Calculated properties

| crystal | symmetry | system | experiment | theory | remark | result |
|---|---|---|---|---|---|---|
| GdCuGa2 | Cmmm | - | - | PET-OMat-S (machine-learned potential) | - | bulk modulus 77 GPa |
| rhombohedral BiRbF4 | R-3m, rhombohedral | - | - | PBEsol | doubtful | electron effective mass 1.28 m_e |
| orthorhombic InSe | Pnnm, orthorhombic | Pnnm starting model | InSe (phase not stated): formation enthalpy = -28 kcal/mol (298 K) | r²SCAN | doubtful: it includes the strain energy of another functional's geometry | formation energy -0.63 eV/atom |
| TiTaAl4 | Amm2 | -1% biaxial strain in the (010) plane | - | PBE | - | lattice constant a 3.962 Å; lattice constant b 3.959 Å; lattice constant c 12.13 Å; density 5.880 g/cm³; mean distance to the nearest neighbour 2.721 Å; shortest distance from Ta to its first shell of neighbours 2.743 Å |
| monoclinic GeSi2N4 | P21/m, monoclinic | (001) biaxial strain, ε = -1% | - | PBEsol | doubtful | energy relative to the unstrained cell 3.239 meV/atom |
| rhombohedral ordered W0.5Mo0.5S2 | R3m, rhombohedral | uniaxial ε_[11-20] = +3%, ε_⊥ = 0 | - | SevenNet-l3i5+D3(BJ) (machine-learned potential) | - | energy relative to the unstrained cell 8.900 meV/atom; uniaxial stress, positive in tension 5.410 GPa |
| Ag3Ni3Sn2 | P-4m2 | - | - | MACE-MPA-0 (machine-learned potential) | - | bulk modulus 111 GPa |
| L12 Fe3Pt | Pm-3m, cubic | - | - | MACE-MPA-0 (machine-learned potential) | - | bulk modulus 168 GPa |
| perovskite MnRbF3 | Pm-3m, cubic | - | - | HSEsol | - | magnetic moment 0.00 μB/atom |
| monoclinic ordered GeS0.25Se0.75 | Pm, monoclinic | under 6 GPa | - | rev-vdW-DF2 | - | volume 20.1 Å³/atom |
| antiperovskite Sc3AlC | Pm-3m | on the lattice of Sc3GaC | - | PBE | without LO-TO splitting | highest zone-center phonon 463 cm-1 |
| Ge3Si3N8 | P-6 | -3% uniaxial strain along [11-20], other dimensions held | - | PET-MAD-S 1.6+D3(BJ) (machine-learned potential) | - | energy relative to the unstrained cell 11.55 meV/atom; uniaxial stress, positive in tension -10.95 GPa |
| ZrW3Si8 | Amm2 | on the lattice of ZrTi3Si8 | - | r²SCAN | - | density of states within about 0.4 eV of the Fermi level 0.425 states/eV per atom |
| tetragonal AlLi5N2Te | P4/mmm, tetragonal | - | - | LDA | - | hole mass (harmonic mean over directions) 0.540 m_e; shear modulus (Hill average) 29.57 GPa; Young's modulus (Hill average) 73.68 GPa; elastic constant C11 82.10 GPa; elastic constant C12 19.01 GPa |
| ZnSe | - | (001) biaxial strain, ε = -2% | - | Stillinger-Weber (force field) | - | energy relative to the unstrained cell 5.247 meV/atom; mean in-plane stress, positive in tension -1.894 GPa |
| tetragonal InKSe2 | I-42d, tetragonal | - | InKSe2 (C2/c): optical gap = 2.71 eV (at an unstated temperature, from a Tauc plot of absorption, on a film) | PBE0+D3(BJ) | - | calculated band gap 2.88 eV |